Computed values

We ran rev-vdW-DF2 on GeO<sub>2</sub> [P2<sub>1</sub>/c, no. 14] (remark: doubtful) and found that its hole effective mass (harmonic mean over directions) is 7.959 m_e.

We ran r²SCAN on Sc<sub>4</sub>Au<sub>4</sub>Te<sub>7</sub>Se [R3m, no. 160] (remark: doubtful: it includes the strain energy of another functional's geometry) and found that its formation enthalpy is -0.73 eV per atom.

We ran PBEsol on HgMg<sub>4</sub>S<sub>5</sub> [I-4, no. 82] (+3% uniaxial strain along [110]) and found that its volume per atom is 23.2 Å3/atom.

When Pb<sub>3</sub>Hg<sub>3</sub>SeTe<sub>5</sub> [Cm, no. 8] is calculated with PBEsol, the Hg-site bond distance averaged over the first neighbor shell is 3.010 Å.

We ran HSE06 on MgCdSSe [R3m, no. 160] (+0.75% uniaxial strain along [0001]) and found that its average lateral strain is -0.214 %.

We ran r²SCAN on SnGeO<sub>4</sub> [Cmmm, no. 65] and found that its a-axis length is 6.437 Å, its lattice parameter b is 6.551 Å, its c-axis length is 3.050 Å, its theoretical density is 6.593 g/cm³, its nearest-neighbor distance averaged over all atoms is 1.924 Å and its shortest Ge nearest-neighbour distance is 1.876 Å.

We ran Stillinger-Weber (force field) on Cd<sub>5</sub>ZnSTe<sub>5</sub> [P3m1, no. 156] and found that its C<sub>44</sub> is 19.40 GPa, its Voigt-Reuss-Hill Poisson ratio ν<sub>VRH</sub> is 0.298, its longitudinal wave velocity of the polycrystalline aggregate is 3.661 km/s, its polycrystalline transverse sound velocity is 1.964 km/s and its θ<sub>D</sub> from elastic constants is 207.1 K.

When Ir<sub>3</sub>CuAl<sub>6</sub> [P3m1, no. 156] is calculated with optB88-vdW, the mean density of states in a window of roughly ±0.2 eV centred on E<sub>F</sub> is 0.393 states/eV per atom.

When Ag<sub>2</sub>Li<sub>2</sub>TiS<sub>4</sub> [C2, no. 5] is calculated with PBEsol, the theoretical density is 3.663 g/cm³ and the nearest-neighbor distance averaged over all atoms is 2.366 Å.

We ran LDA on Y<sub>6</sub>ScInN<sub>8</sub> [P2/m, no. 10] (remark: doubtful: it includes the strain energy of another functional's geometry) and found that its formation enthalpy is -2.06 eV per atom.

We ran mBJ on MnSO<sub>4</sub> [Cmcm, no. 63] and found that its maximum local spin moment is 4.628 μB. Experimentally, it has an ordered moment of 4.8 μB (for Mn, 4.2 K, neutron powder diffraction).

We ran rVV10 on CSe2 [P42/mnm] and found that its computed bandgap is 1.93 eV.

We ran PBE+U on V<sub>2</sub>S<sub>3</sub>O<sub>9</sub> [P1, no. 1] and found that its formation enthalpy is -1.95 eV per atom.

When HfZrS<sub>2</sub> [Pmma, no. 51] is calculated with SevenNet-l3i5 (machine-learned potential) (remark: without LO-TO splitting), the highest Γ-point phonon frequency is 358 cm-1.

When SrLa<sub>2</sub>Zn<sub>3</sub>Ag<sub>3</sub> [P-62m, no. 189] is calculated with PET-OMat-S (machine-learned potential), the formation enthalpy is -0.32 eV per atom.

When TiWCSi [R3m, no. 160] (-1.2% biaxial strain in the (0001) plane) is calculated with PBEsol, the volume per atom is 12.7 Å3/atom.

When MnPd<sub>2</sub>PtNi<sub>4</sub> [P4/mmm, no. 123] is calculated with HSE06, the mean density of states in a window of roughly ±0.2 eV centred on E<sub>F</sub> is 0.281 states/eV per atom, the near-E<sub>F</sub> spin polarization is -8.66 % and the maximum local spin moment is 4.142 μB.

When Y<sub>3</sub>Ni<sub>3</sub>Sn [Cmcm, no. 63] is calculated with MACE-MPA-0 (machine-learned potential), the formation enthalpy is -0.53 eV per atom.

When VPd4Au3 [Fmmm] (-2% biaxial strain in the (001) plane) is calculated with PBEsol (remark: doubtful), the strain energy E<sub>s</sub> is 7.560 meV atom⁻¹.

When K<sub>4</sub>TlInCl<sub>6</sub> [C2/m, no. 12] is calculated with TASK, the computed bandgap is 5.10 eV.

We ran PBEsol on Hf<sub>3</sub>NbCN<sub>2</sub> [Imm2, no. 44] (-1% uniaxial strain along [001]) and found that its volume per atom is 12.8 Å3/atom.

We ran r²SCAN on BaPdGa [P2<sub>1</sub>/c, no. 14] and found that its average distance from the Ba site to its 13 nearest neighbors is 3.652 Å.

When L12 FePd<sub>3</sub> (-0.8% uniaxial strain along [110]) is calculated with r²SCAN, the mean density of states in a window of roughly ±0.2 eV centred on E<sub>F</sub> is 0.545 states/eV per atom, the mean magnitude of the group velocity on the Fermi surface is 3.737 10⁵ m/s, the near-E<sub>F</sub> spin polarization is -49.18 %, the maximum local spin moment is 3.577 μB, the strain energy E<sub>s</sub> is 0.612 meV atom⁻¹ and the uniaxial tensile stress (negative in compression) is -1.737 GPa. As measured, unstrained FePd3 (Cu3Au (L1_2) type, ordered, Pm-3m) has an ordered moment of 3 μB (for Fe, extrapolated to 0 K, neutron diffraction and magnetization).

When MgLu<sub>3</sub>Rh<sub>3</sub>Zn<sub>2</sub> [Amm2, no. 38] (on the lattice of MgY3Rh3Zn2) is calculated with r²SCAN, the nearest-neighbor distance averaged over all atoms is 2.723 Å and the average distance from the Lu site to its 11 nearest neighbors is 3.073 Å.

When Al<sub>5</sub>Ga<sub>3</sub>N<sub>4</sub>As<sub>4</sub> [Cm, no. 8] is calculated with LDA (remark: doubtful: it includes the strain energy of another functional's geometry), the formation enthalpy is -0.42 eV per atom.

We ran Stillinger-Weber (force field) on Zn<sub>3</sub>Hg<sub>5</sub>Se<sub>4</sub>Te<sub>4</sub> [Cm, no. 8] (P1 order with 58% unlike pairs) and found that its total energy with respect to the Cm configuration with 58% unlike-atom pairs is 0.000 meV atom⁻¹.

When Na<sub>2</sub>InH<sub>5</sub> [P4/mmm, no. 123] is calculated with N12, the wavenumber of the lowest-lying optical phonon at the Brillouin zone centre (negative if imaginary) is -560.4 cm-1.

We ran r²SCAN on Y<sub>4</sub>S<sub>3</sub>O<sub>4</sub> [Amm2, no. 38] (at 4.5 GPa) and found that its hole effective mass (harmonic mean over directions) is 0.907 m_e.

When Ti<sub>5</sub>Mo<sub>4</sub>Ni [P4/mmm, no. 123] is calculated with PBEsol (remark: without LO-TO splitting), the highest Γ-point phonon frequency is 294 cm-1.

When Rh<sub>3</sub>Ni<sub>3</sub>Ag<sub>2</sub>Al<sub>8</sub> [P4/mmm, no. 123] is calculated with PBEsol, the mean density of states in a window of roughly ±0.4 eV centred on E<sub>F</sub> is 0.406 states/eV per atom, the polycrystalline shear modulus in the Voigt-Reuss-Hill approximation is 58.16 GPa, the Hill-averaged Young's modulus is 156.1 GPa, the C<sub>11</sub> is 275.1 GPa, the C<sub>12</sub> is 80.86 GPa and the C<sub>13</sub> is 151.2 GPa.

We ran PBEsol on CsTmS<sub>2</sub> [R-3m, no. 166] (+2% biaxial strain in the (0001) plane) and found that its computed bandgap is 0.00 eV.

When Rh<sub>4</sub>NiPtAl<sub>6</sub> [C2/m, no. 12] is calculated with vdW-DF-cx (remark: doubtful: it includes the strain energy of another functional's geometry), the formation enthalpy is -0.96 eV per atom.